Computed values

SnZrNb₂O₈ (space group Pmm2) was studied in SevenNet-0 (machine-learned potential) (remark: without LO-TO splitting), where its top zone-centre optical mode equals 640 cm^-1. Within DFT-r2SCAN, NbGe₂ (niobium digermanide) (space group I4/mmm) (remark: without LO-TO splitting) is found to have a top zone-centre optical mode of 214 cm^-1. Within DFT-r2SCAN, In₂GaAs₃ (space group Imm2) (at the lattice parameters of In₂GaSb₃) (remark: without LO-TO splitting) is found to have a top zone-centre optical mode of 176 cm^-1. Within MACE-MPA-0 (machine-learned potential), SbP₄TaO₁₀ (space group Pc) (remark: without LO-TO splitting) is found to have a top zone-centre optical mode of 934 cm^-1. γ-germanium(IV) nitride ((001) in-plane biaxial strain of -0.75%) was studied in PET-MAD-S 1.6 (machine-learned potential) (remark: without LO-TO splitting), where its top zone-centre optical mode equals 858 cm^-1. In experiments on unstrained Ge3N4 (Fd-3m), the highest zone-centre phonon is 854 cm⁻¹ (polycrystal, Raman). A nanosheet of ZrSnS₄ (uniaxially strained in-plane by +0.8%, normal to a shortest lattice vector) was studied in PET-MAD-S 1.6 (machine-learned potential) (remark: without LO-TO splitting), where its top zone-centre optical mode equals 350 cm^-1. Within PET-OMat-S (machine-learned potential), Nb₂WIrO₈ (space group Cmm2) (remark: without LO-TO splitting) is found to have a top zone-centre optical mode of 720 cm^-1. CaAl₂ (space group P6/mmm) (initial space group P6/mmm) was studied in vdW-DF-cx (remark: without LO-TO splitting), where its top zone-centre optical mode equals 352 cm^-1.